WC (R3m), -1.2% (0001) biaxial strain by rev-vdW-DF2 → V/N 10.3 A^3/atom [experiment: unstrained WC (P-6m2): volume 10.38 Å³/atom (300 K, diffraction)]
CuS2 (Pnnm) by PBE+D3(BJ) → V/N 15.9 A^3/atom [experiment: CuS2 (P21): volume 15.46 Å³/atom (293 K, diffraction)]
ordered Ta0.25Nb1.75CN (C2), +0.8% (001) biaxial strain by r²SCAN → V/N 11.3 A^3/atom
CdMgSSe (R3m) by PBE → V/N 26.3 A^3/atom
CSi3 (R3) by PBE → V/N 14.9 A^3/atom
PtHfSi (Pnma), +1% (001) biaxial strain by PET-OMAD-S (machine-learned potential) → V/N 16.0 A^3/atom [experiment: unstrained PtHfSi (Pnma): volume 15.91 Å³/atom (diffraction)]
AlNiLa2O6 (P4/mmm) by CHGNet 0.3.0 (machine-learned potential) → V/N 11.3 A^3/atom
ordered Si0.5Sn0.5 (P-3m1) by LDA → V/N 26.2 A^3/atom
PdRuFe2 (P4/mmm) by MACE-MPA-0 (machine-learned potential) (remark: not the ground state) → V/N 13.5 A^3/atom
kesterite ZnAg2SiSe4 by PET-OMat-S (machine-learned potential) → V/N 24.9 A^3/atom
ordered Hg0.5Cd0.5S0.5Te0.5 (R3m) by LDA → V/N 28.8 A^3/atom
ordered Ga0.5Al0.5As (P-4m2), -1.5% (001) biaxial strain by GFN1-xTB (tight binding) → V/N 22.5 A^3/atom
Ni2Pd3PtFe2 (Amm2) by PBEsol → V/N 13.0 A^3/atom
MnP-type PtSi, -2.25% (010) biaxial strain by MACE-MPA-0 (machine-learned potential) → V/N 14.9 A^3/atom [experiment: unstrained PtSi (Pnma): volume 14.95 Å³/atom (diffraction)]
AlMn2SmAs (I4mm) by PBEsol → V/N 16.9 A^3/atom
Ti2HfBaO7 (Imma), external pressure of 16 GPa by PBEsol → V/N 11.2 A^3/atom
CdCa2GeO5 (Pmm2) by r²SCAN → V/N 20.0 A^3/atom
SnCdNa2 (P63/mmc) by PET-OMat-S (machine-learned potential) → V/N 28.6 A^3/atom [experiment: volume 27.25 Å³/atom (diffraction)]
hexagonal close-packed Ni by r²SCAN → V/N 10.6 A^3/atom [experiment: Ni (Fm-3m): volume 10.94 Å³/atom (293 K, diffraction)]
Ta2SnCGe2 (I-4m2) by r²SCAN → V/N 21.5 A^3/atom
ordered WReSe3.5Te0.5 (Pm) by PBE+D3(BJ) → V/N 20.4 A^3/atom
InAgCl4 (C2/m) by PET-OMAD-S+D3(BJ) (machine-learned potential) → V/N 23.3 A^3/atom
BaCO3 (P63/mmc) by PBE → V/N 15.2 A^3/atom [experiment: BaCO3 (Pnma): volume 15.19 Å³/atom (diffraction)]
ReWS2Se2 (Pm) by PBE+D3(BJ) → V/N 18.4 A^3/atom